- 8H-CSi, -3% strain applied along the [1-100] axis: r2SCAN meta-GGA average lateral strain 0.452 %
- PbSn2ZnS4 in Cm: HSE06 hybrid DFT lowest zone-center optical phonon frequency (negative if imaginary) 44.97 1/cm
- monoclinic AsBr2La2 in C2/m, no. 12: rVV10 N(E) within ~0.4 eV of E_F 0.379 states/eV per atom, maximum phonon frequency at Γ (simulation cell) 184.2 1/cm
- hexagonal Cl3CsMg: PET-OMat-S (machine-learned potential) V/N 30.2 Å3/atom
- Ni2CuAl in Pmmm: WC ΔH_f -0.36 eV per atom [experiment: Ni2CuAl (alloy, Pm-3m): formation enthalpy -155.6 kJ/mol (high-temperature direct reaction calorimetry)]
- trigonal Al2Ga3InP6 in P3m1, no. 156: PET-OMat-S (machine-learned potential) (remark: without LO-TO splitting) highest phonon wavenumber at q = 0 (without LO–TO splitting) 443 1/cm
- TaIr2Ga in I4/mmm: r2SCAN+SOC V/N 15.0 Å3/atom
- monoclinic AgCaSn in C2, no. 5: BEEF-vdW N(E) within ~0.4 eV of E_F 0.338 states/eV per atom
- ZrMoSe3Te in P3m1: r2SCAN+rVV10 N(E) within ~0.2 eV of E_F 0.332 states/eV per atom
- orthorhombic ordered Ga0.25Al0.75N in Amm2, no. 38: DD-RSH-CAM theoretical E_gap 5.25 eV [experiment: Ga0.25Al0.75N (alloy, wurtzite, P63mc): band gap 5.25 eV (film, 300 K, deep-UV photoluminescence)]
- tetragonal Ag2S4SnZn in I-42m, no. 121, +1% isotropic strain within the (110) plane: HSE06 hybrid DFT theoretical E_gap 1.37 eV
- orthorhombic CoGe2 in Pnnm, no. 58: PET-OMat-S (machine-learned potential) ΔH_f -0.07 eV per atom